Computed values

1. Cs2LiCoH6 [P-3m1]: r²SCAN+rVV10 bulk modulus 22 GPa
2. Ga2GeO5 [Pbcm]: r2SCAN meta-GGA bulk modulus 92 GPa
3. Be2PoTe [P3m1]: r²SCAN+rVV10 bulk modulus 56 GPa
4. TlAu3S2 [Ima2]: r2SCAN meta-GGA bulk modulus 34 GPa
5. Li3Ti4O8 [R-3m]: r2SCAN meta-GGA bulk modulus 128 GPa
6. In4Ge(PF6)4Cl2 [C2]: r²SCAN+rVV10 bulk modulus 14 GPa
7. YTe3 [Cmcm]: r2SCAN meta-GGA bulk modulus 36 GPa
8. MnSi6C5N2 [Cmc2_1]: r2SCAN meta-GGA bulk modulus 214 GPa
9. Sn5Te7 [C2/m]: r²SCAN+rVV10 bulk modulus 31 GPa
10. SrCu2Ga8 [I4/mmm]: r2SCAN meta-GGA bulk modulus 73 GPa
11. GaVO4 [Cc]: r2SCAN meta-GGA bulk modulus 17 GPa
12. Li3Mn3Sb2 [Cm]: r2SCAN meta-GGA bulk modulus 47 GPa
13. Pd5Cu2In2 [Cmcm]: r2SCAN meta-GGA bulk modulus 157 GPa
14. V4O7 [P-1]: r²SCAN+U bulk modulus 211 GPa
15. (NO)(BF3)(B2F7) [P1]: r²SCAN+rVV10 bulk modulus 15 GPa
16. CuReO4 [Cmcm]: r²SCAN+U bulk modulus 29 GPa [experiment: CuReO4 (I41cd): bulk modulus = 26 GPa (295 K, synchrotron X-ray diffraction in a diamond anvil cell with helium)]
17. ScNb2 [P-3m1]: r2SCAN meta-GGA bulk modulus 117 GPa
18. Zr4N3H [R3m]: r2SCAN meta-GGA bulk modulus 218 GPa
19. SnGeS2 [P21]: r²SCAN+rVV10 bulk modulus 29 GPa
20. Sc2Mg4N [P-3m1]: r2SCAN meta-GGA bulk modulus 60 GPa
21. Sr2AuSb [Fm-3m]: r2SCAN meta-GGA bulk modulus 41 GPa
22. MgSn2Sb2 [Cmc2_1]: r²SCAN+rVV10 bulk modulus 36 GPa
23. kesterite-type Cu2MgSnSe4: r2SCAN meta-GGA bulk modulus 59 GPa
24. PbSn2O5 [Pbam]: r2SCAN meta-GGA bulk modulus 119 GPa